First-principles data

Compound & Symmetry & Case & Functional & Result & measured \\
\hline
rutile titanium(IV) oxide & P42/mnm, no. 136 & neutral native O interstitial, 24-atom cell & DFT (r2SCAN) & calculated maximum gap around the Fermi energy 2.454 eV; calculated ε(lowest unoccupied) − ε(highest occupied) 2.454 eV & undoped TiO2 (rutile, P42/mnm): band gap 3.0 eV (bulk) \\
HfNb2TiSi4 & R3m, no. 160 & neutral vacant Nb site (site 1 of 2), 32-atom cell & vdW-DF-cx & density of electronic states g(E) within roughly 0.4 eV on either side of the Fermi level 0.521 states/eV per atom & - \\
2H-molybdenum(IV) telluride & - & nanosheet, 2 layers & r2SCAN+rVV10 & electron affinity χ 3.92 eV & MoTe2 (P63/mmc): electron affinity 4.14 eV (film, 5.6 nm, UPS valence edge combined with the Tauc gap) \\
GeSi5N8 & I-4, no. 82 & Ce substituting for Si (site 1 of 2), 1 in 10 & DFT (PBEsol) & ΔE_sub 0.68 eV & - \\
Hf2CN & P4/mmm, no. 123 & - & SevenNet-l3i5 (machine-learned potential) & atomic volume 12.1 A^3/atom & - \\
Al4BSb5 & Imm2 & (100) surface, 6.3 Å film & DFT (PBEsol) & surface formation energy 0.67 J/m² & - \\
CaCl2 & Fm-3m & (110) surface, 7.0 Å film & HSEsol & E_vac − E_VBM 6.90 eV & - \\
(110) ScTaGa2As2 surface & F222, no. 22 & 8.8 Å film & DFT (PBEsol) & electron work function 4.03 eV & - \\
SrAlSn & P63/mmc, no. 194 & - & DFT (PBEsol) & calculated E_gap 0.00 eV & - \\
(10-10) tantalum(III) nitride surface & P63/mmc, no. 194 & 12.5 Å film & DFT (PBEsol) & surface formation energy 2.42 J/m² & - \\
HfZrSSe3 & Pm, no. 6 & - & GLLB-SC & calculated smallest direct gap 1.155 eV & - \\
IrCu5 & C2/m & - & DFT (PBEsol) & separation of the closest pair of atoms 2.498 Å & - \\